AuIn<sub>7</sub>Ga<sub>8</sub>Al<sub>16</sub>O<sub>48</sub> [P2, monoclinic] | DFT-HSE06 | calculated band gap 2.40 eV
Sc2Zr5N8 [R-3m] | DFT-r2SCAN | calculated band gap 0.00 eV
Mg<sub>2</sub>HgI<sub>6</sub> [P-1, triclinic] | DFT-HSE06 | calculated band gap 3.45 eV
Gd<sub>2</sub>YAl<sub>3</sub>Si<sub>2</sub>O<sub>10</sub>N<sub>2</sub> [I4<sub>1</sub>/a, tetragonal] | DFT-HSE06 | calculated band gap 4.58 eV
K<sub>2</sub>Bi(BO<sub>3</sub>)(CO<sub>3</sub>) [R-3m, rhombohedral] | r2SCAN+rVV10 | calculated band gap 3.60 eV
BiNbO<sub>4</sub> [Pnna, orthorhombic] | G0W0 with spin-orbit coupling | calculated band gap 4.32 eV [lab value: band gap = 3.08 eV (powder, diffuse reflectance)]
Ba3Ag2O5 [Cmcm] | DFT-r2SCAN | calculated band gap 0.65 eV
LiTiO<sub>2</sub>F [C2/m, monoclinic] | r2SCAN+rVV10 | calculated band gap 4.11 eV
AlSb [Pm-3n, cubic] | r2SCAN+rVV10 | calculated band gap 0.89 eV [lab value: AlSb (sphalerite, F-43m): band gap = 1.6 eV (298 K)]
AgGaCl<sub>4</sub> [P-42c, tetragonal] | DFT-HSE06 | calculated band gap 4.71 eV
La<sub>2</sub>Ce<sub>4</sub>O<sub>11</sub> [P2<sub>1</sub>/c, monoclinic] | DFT-HSE06 | calculated band gap 3.69 eV
Cu<sub>2</sub>GaAlO<sub>4</sub> [P-3m1, trigonal] | an optimally tuned hybrid with spin-orbit coupling | calculated band gap 3.41 eV [lab value: CuAl0.5Ga0.5O2 (alloy, R-3m): band gap = 2.84 eV (optical absorption)]
Ge3SeS2 [Pnma] | DFT-HSE06 | calculated band gap 1.59 eV
Tl<sub>3</sub>In<sub>3</sub>WO<sub>12</sub> [R3, rhombohedral] | DFT-HSE06 | calculated band gap 2.34 eV
MgCu2SiTe4 [I-42m] | DFT-HSE06 | calculated band gap 1.57 eV
delafossite AgScO<sub>2</sub> | DD-r2SCANH with spin-orbit coupling | calculated band gap 3.99 eV [lab value: optical gap = 3.8 eV (powder, diffuse reflectance)]